DFT results

1. InAs (indium arsenide), (10-10)-oriented film, around 8 angstroms thick, outermost arsenic swapped out for antimony: PW91 electron affinity χ 4.03 eV
2. alpha-Ti3O5(001), 9.9 Å slab: r2SCAN meta-GGA electronic DOS in a window of about ±0.2 eV centered on the Fermi energy 0.350 states/eV per atom, spin polarisation in the vicinity of the Fermi level -5.38 %, largest local spin magnetic moment μ_spin 0.307 μ_B
3. LaNi2Ge2 (lanthanum nickel germanide) (Fmmm): PET-OMat-S (machine-learned potential) V/N 17.5 Å³/atom
4. TaTiSi2 (tantalum titanium silicide), (010)-oriented film, ≈10-Å-thick layer, indices in the ordered crystal's lattice basis: DFT-LDA Fermi-level density of states 0.549 states/eV per atom
5. FeB-type TiSi(100), 13.1 Å slab: DFT-LDA electronic DOS in a window of about ±0.2 eV centered on the Fermi energy 0.571 states/eV per atom
6. FeMoSi2 (P21), (001) surface, 9.4 Å film: DFT (PBEsol) WF 3.92 eV
7. ZrTiSi4 (F222), (110) surface, 4.3 Å film: DFT (PBE) surface energy σ 1.74 J/m^2
8. ordered Hf0.125Zr0.875N (C2/m), neutral hydrogen interstitial defect, 32 atoms per supercell, pure elements as reference: DFT (PBE) defect formation enthalpy ΔHf 1.38 eV
9. Cd3 S2 Se1 (Imm2), tellurium at the sulfur position, 1 in every 10 substituted: r2SCAN meta-GGA lattice parameter along the a axis 4.247 Å, cell parameter along the b axis 12.75 Å, lattice constant c 6.000 Å, average distance from the impurity site to the 4 nearest atoms 2.790 Å, per-atom volume change ΔV/V0 2.220 %
10. Cr5Te8 (chromium telluride) (P-3m1), vanadium at the chromium position (site 2 of 3), 20% V doping: DFT (PBE) electronic DOS in a window of about ±0.4 eV centered on the Fermi energy 0.423 states/eV per atom, spin polarisation in the vicinity of the Fermi level 58.48 %, total spin magnetic moment of the cell 12.85 μ_B, largest local spin magnetic moment μ_spin 2.983 μ_B
11. SnZnS2 (tin zinc sulfide) (R3m): DFT-LDA directionally averaged hole effective mass (harmonic mean) 0.525 m0
12. Mo2NiB2 (molybdenum nickel boride) (Immm), (010) slab, 9.0 Å slab: DFT (PBEsol) (remark: doubtful: it includes the strain energy of another functional's geometry) surface energy σ 3.54 J/m^2
13. LaB6 (lanthanum boride) (Pm-3m), neodymium at the lanthanum position, 1 in every 4 substituted: r2SCAN meta-GGA lattice parameter along the a axis 4.147 Å, average distance from the impurity site to the 24 nearest atoms 3.048 Å, per-atom volume change ΔV/V0 -0.419 %
14. ordered SrHf0.5Ti0.5O3(100) (I4/m), 8.5 Å slab: DFT (PBE) ⟨dNN⟩ 2.057 Å, film thickness t from the outermost nuclear positions 7.715 Å, shortest interatomic contact 1.767 Å
15. 1T-SnSe2 (P-3m1), 2D form, N = 4 layers: rev-vdW-DF2 electron affinity χ 5.57 eV [observed: SnSe2 (P-3m1): electron affinity 5.18 eV (n-type)]
16. C1 O1 Ti2(10-10) (R-3m), 5.2 Å slab: DFT (PBE) (remark: doubtful: it includes the strain energy of another functional's geometry) surface energy σ 3.00 J/m^2
17. TiNbO4 (titanium niobium oxide) (Cmmm), (010) slab, 6.7 Å slab: DFT-LDA surface energy σ 0.84 J/m^2
18. ordered Ge0.25Si0.75 (Pmm2), neutral silicon self-interstitial, +1% biaxial strain in the (100) plane (cubic {110}), 32-atom supercell, Si-rich conditions: RPBE (remark: doubtful: it includes the strain energy of another functional's geometry) defect formation enthalpy ΔHf 4.10 eV
19. ordered Hf0.75Zr0.25N (Pm-3m), carbon at the nitrogen position (next to 6 Hf), 6.25% C doping: DFT (PBEsol) electronic DOS in a window of about ±0.4 eV centered on the Fermi energy 0.301 states/eV per atom
20. ordered SrZr0.5Ti0.5O3(100) (I4/m), 8.4 Å slab: DFT (PBEsol) ⟨dNN⟩ 2.040 Å, film thickness t from the outermost nuclear positions 7.622 Å, shortest interatomic contact 1.760 Å
21. Ag1 In1 S1 Se1(11-20) (R3m), 7.7 Å slab: DFT (PBEsol) surface energy σ 0.25 J/m^2
22. B2 TiZn, neutral zinc-on-titanium antisite defect, 32-atom supercell, Ti-rich conditions: MACE-MPA-0+D3(BJ) (machine-learned potential) defect formation enthalpy ΔHf 0.81 eV
23. WRuP2 (Pmn21), (010) surface, 5.8 Å film: DFT (PBEsol) electronic DOS in a window of about ±0.2 eV centered on the Fermi energy 0.530 states/eV per atom
24. TiMoSi4 (titanium molybdenum silicide) (F222), (110) slab, 8.0 Å slab: MACE-MPA-0 (machine-learned potential) surface energy σ 2.38 J/m^2
25. Co1 Fe1 La4 Mn2 Sn4 (I-42m): DFT (PBE) electronic DOS in a window of about ±0.4 eV centered on the Fermi energy 1.132 states/eV per atom, spin polarisation in the vicinity of the Fermi level -29.30 %, largest local spin magnetic moment μ_spin 3.468 μ_B
26. YAlO3 (R-3c), (11-20) surface, 8.0 Å film: MACE-MPA-0 (machine-learned potential) surface energy σ 1.17 J/m^2
27. β-NaAlO2(010), 7.1 Å slab: HSE06@PBE electron affinity χ 2.45 eV
28. Ga3 In9 S2 Se9 Te1 (P31m): r2SCAN+D3(BJ) (remark: doubtful: it includes the strain energy of another functional's geometry) ΔH_mix relative to In3GaSe3S (P3m1) and In3GaSe3Te (P3m1) -5.025 meV/atom
29. Br3 Cl3 K2 Se1 (R-3m): PBE+D3(BJ) V/N 29.1 Å³/atom
30. SiPb (P63mc): SevenNet-l3i5 (machine-learned potential) V/N 32.1 Å³/atom
31. ε-GaTe, 2D form, N = 3 layers: HSE06@PBE computed Eg 1.05 eV [observed: GaTe (C2/m): band gap 1.67 eV (nanostructure, 4 layers, room-temperature photoluminescence peak)]
32. dhcp La (P63/mmc), (0001) surface, 21.2 Å film: DFT (PBE) WF 3.16 eV [observed: La (P63/mmc): work function 3.3 eV (thermal work function)]